DFT (LDA) gives Fe₇CoAlSn (No. 160) (compare: mixture) a LDA equilibrium volume of 11.39 Å3/atom, an E_form calculated within the LDA of 0.032 eV atom⁻¹ and a highest LDA on-site magnetic moment of 2.46 μB.
DFT (LDA) predicts that Ca₁₁La₃Sm₂O₁₄ (No. 99) (compare: mixture) (remark: 4f levels left out) has a LDA equilibrium volume of 14.71 Å3/atom and an E_form calculated within the LDA of -3.056 eV atom⁻¹.
DFT (LDA) predicts that Ag₄PtSe₃ (No. 14) (compare: mixture) has a LDA equilibrium volume of 18.55 Å3/atom and an E_form calculated within the LDA of -0.089 eV atom⁻¹.
DFT (LDA) gives Ba₃CS (No. 2) (compare: mixture) a LDA equilibrium volume of 35.94 Å3/atom, an E_form calculated within the LDA of -0.820 eV atom⁻¹ and a highest LDA on-site magnetic moment of 0.00 μB.
DFT (LDA) predicts that Tc₂Al (No. 139) (compare: elements) has a LDA equilibrium volume of 13.50 Å3/atom and an E_form calculated within the LDA of -0.408 eV atom⁻¹.
DFT (LDA) gives K₂BaTe₂ (No. 164) (compare: mixture) a LDA equilibrium volume of 40.12 Å3/atom and an E_form calculated within the LDA of -1.308 eV atom⁻¹.
DFT (LDA) predicts that Zr₄IrSi₄ (No. 12) (compare: mixture) has a LDA equilibrium volume of 16.50 Å3/atom and an E_form calculated within the LDA of -1.065 eV atom⁻¹.
DFT (LDA) gives Ba2CaRuSb3 (P21/m) (compare: mixture) a LDA equilibrium volume of 31.88 Å3/atom and an E_form calculated within the LDA of -0.795 eV atom⁻¹.
DFT (LDA) gives MoB₂O₆ (No. 1) (compare: mixture) a LDA equilibrium volume of 11.72 Å3/atom and an E_form calculated within the LDA of -2.414 eV atom⁻¹.
DFT (LDA) predicts that Ra₂BaWO₆ (No. 225) (compare: elements) has a LDA equilibrium volume of 16.88 Å3/atom and an E_form calculated within the LDA of -2.902 eV atom⁻¹.
DFT (LDA) predicts that ThNi₂ (No. 191) (compare: structure) has a LDA equilibrium volume of 17.13 Å3/atom and an E_form calculated within the LDA of -0.407 eV atom⁻¹. When ThNi2 (P6/mmm) is measured, the volume is 17.34 Å³/atom (diffraction).
DFT (LDA) gives Ni2ZrSn (Fm-3m) (compare: mixture) a LDA equilibrium volume of 14.68 Å3/atom and an E_form calculated within the LDA of -0.563 eV atom⁻¹. In experiments on Ni2ZrSn (Fm-3m), the volume is 15.38 Å³/atom (diffraction).
DFT (LDA) gives Ba₂NiThO₆ (No. 225) (compare: mixture) a LDA equilibrium volume of 13.68 Å3/atom and an E_form calculated within the LDA of -2.819 eV atom⁻¹.